First-principles data

CdZnTe2(010) slab [Cm], 8.8 Å thick by DFT (PBEsol) → ionization energy 5.2 eV
Hf4ZrC5(100) slab [C2/m], 4.7 Å thick by DFT (r2SCAN) → calculated band gap 0.0 eV
MnSb [P63/mmc] by vdW-DF2 → magnetization M 1.5 μ_B/atom [measured: saturation moment per atom 1.75 μB]
Sn2AsBr [Pmn21], freestanding sheet, number of layers: 1 by HSE06@PBE → electron affinity (EA) 4.4 eV
Zr2NC(11-20) slab [R-3m], 4.9 Å thick by DFT (PBEsol) → γ_surf 3.4 J/m^2
Ga4AlP2N3 [Cm] by DFT (PBE) → calculated density 4.598 g/cm³, average nearest-neighbor distance 2.045 Å, lattice parameter a 17.99 Å, b 3.481 Å, c-axis lattice parameter 4.911 Å, cell angle beta (conventional cell) 105.8 degrees
ScGaAl6N8 [C2/m], neutral N vacancy (next to 4 Al, 1 Ga and 1 Sc), 48-atom cell by revTPSS → highest spin magnetic moment among all atomic sites 0.315 μB
2H-tungsten ditelluride [P63/mmc], freestanding sheet, 4 layers thick by HSE06@PBE → electron affinity (EA) 3.5 eV